DFT results

Within r2SCAN meta-GGA, KTaSe₃ (P2₁) is found to have a net spin moment of 0.00 μB/atom. As measured, IrAsTe (pyrite-type derivative) has a density of 11.19 g/cm³ (298 K, X-ray density). Within r2SCAN+D4, IrAsTe (Pmn2₁) is found to have a crystallographic density Dx of 10.69 g/cc and a signed distance to the hull of all other phases (positive above) of 30 meV atom⁻¹. Within r2SCAN meta-GGA, Sr4Hg5O8I2 (C2/m) is found to have an E_form of -1.56 eV/atom. Within r2SCAN meta-GGA, ScVO(BO3) (Pnma) is found to have a crystallographic density Dx of 3.89 g/cc, a signed distance to the hull of all other phases (positive above) of 55 meV atom⁻¹ and a cohesive energy per atom of 6.71 eV/atom. NaBa₄Bi₃O₁₂ (Im3̄m) was studied in r2SCAN meta-GGA, where its crystallographic density Dx equals 7.36 g/cc, its signed distance to the hull of all other phases (positive above) equals -42 meV atom⁻¹ and its cohesive energy per atom equals 4.50 eV/atom. Within r2SCAN meta-GGA, quadruple perovskite CeCu₃Mn₄O₁₂ is found to have a crystallographic density Dx of 6.36 g/cc, a signed distance to the hull of all other phases (positive above) of -7 meV atom⁻¹, a cohesive energy per atom of 5.07 eV/atom and a D(EF) of 0.37 per eV per atom. Within r2SCAN meta-GGA, Ba6N3Te (P63/m) is found to have an E_form of -0.87 eV/atom. Within r2SCAN meta-GGA, Nb₂Se₃ (P2₁/m) is found to have a net spin moment of 0.00 μB/atom. SrV2F6 (P-31m) was studied in r2SCAN meta-GGA, where its E_form equals -3.42 eV/atom. Within GGA-PBE, DyNi2B6 (Immm) (no spin) is found to have an atomic volume of 9.1 A^3/atom. Within r2SCAN meta-GGA, La₂SbO₂ (I4/mmm) is found to have a shear modulus G of 32 GPa and an E-modulus of 82 GPa. Within GGA-PBE, Li₂MgTl (F4̄3m) is found to have a crystallographic density Dx of 5.00 g/cc, a signed distance to the hull of all other phases (positive above) of -33 meV atom⁻¹, a cohesive energy per atom of 1.89 eV/atom and a D(EF) of 0.293 per eV per atom. N3S4Br (P21/m) was studied in r2SCAN+D4, where its net spin moment equals 0.00 μB/atom. PdPtBr₄ (P4₂/m) was studied in HSE06 hybrid DFT, where its theoretical bandgap energy equals 1.97 eV. Within r2SCAN meta-GGA, Ba₃Au (P6₃/mcm) is found to have a crystallographic density Dx of 4.63 g/cc. MgNi(CN)2 (R-3m) was studied in r2SCAN meta-GGA (remark: the magnetic order is undecided), where its net spin moment equals 0.04 μB/atom. ScZr₂Br₂Cl₅ (P1) was studied in r2SCAN+rVV10, where its E_form equals -2.07 eV/atom. CuNbO₃ (C2/m) was studied in the Bethe-Salpeter equation (on r2SCAN's bands), where its BSE binding energy of the lowest singlet exciton equals 0.459 eV, its energy separation from S1 to the first bright excitonic state equals 20 meV, its energy of the first non-dark singlet exciton relative to the lowest singlet equals 20 meV, its total oscillator strength of the first bright excitonic transition equals 0.14 per nm³, its oscillator strength of the first bright exciton along its strongest polarization direction equals 0.4 per nm³ and its E(S1) − E(T1) equals 58.8 meV. Within HSE06 hybrid DFT, Cs₂Sn₄Se₉ (C2) is found to have a theoretical direct gap Eg^dir of 2.08 eV. sodium dihydrogen phosphide (I4̄) was studied in r2SCAN meta-GGA, where its net spin moment equals 0.00 μB/atom. Within GGA-PBE, Mn₂Rh₂Ir (I4/mmm) is found to have a maximum local magnetic moment of 2.77 μ_B, a magnetisation μ0M of 0.00 T, an unsigned degree of spin polarisation at EF of 0.0 % and a min(E_non-FM) − EFM of -378 meV per magnetic atom. TlBiO₂ (C2/c) was studied in r2SCAN meta-GGA, where its atomic volume equals 21.9 A^3/atom. BaCdSi2O6 (C2/c) was studied in HSE06 hybrid DFT, where its theoretical direct gap Eg^dir equals 5.48 eV. Experimentally, CoAsS (Pca21) has a volume of 14.51 Å³/atom (diffraction). Within r2SCAN meta-GGA, cobalt sulfarsenide (Pmn2₁) is found to have an atomic volume of 14.7 A^3/atom. Within r2SCAN+U, Al₂V₃Mo₇O₁₈ (P1) is found to have an E_form of -2.28 eV/atom. Within r2SCAN meta-GGA, MnInSb₂ (I4̄2d) is found to have an E_form of -0.06 eV/atom. Within r2SCAN+D4, bismuth selenoiodide (Pnma) is found to have a net spin moment of 0.00 μB/atom. Within r2SCAN meta-GGA, Ni₂ZnAl (Fm3̄m) is found to have a crystallographic density Dx of 7.47 g/cc, a signed distance to the hull of all other phases (positive above) of 7 meV atom⁻¹, a cohesive energy per atom of 4.05 eV/atom and a D(EF) of 0.50 per eV per atom. Fe₄AlCr₃O₁₂ (R32) was studied in r2SCAN+U, where its atomic volume equals 9.8 A^3/atom. Within r2SCAN+rVV10, RbScHf2O6 (P-3m1) is found to have a net spin moment of 0.00 μB/atom. As measured, NaF (Fm-3m) has a band gap of 11.5 eV (approximate value). Within G0W0@r2SCAN, NaF (Pm-3m) is found to have a G0W0-corrected r2SCAN minimum direct band gap of 11.95 eV and a ΔEg (direct minus fundamental, G0W0 from r²SCAN) of 0.37 eV. Within GGA-PBE, BaEu₂Au₂As₂ (Immm) is found to have an atomic volume of 27.3 A^3/atom.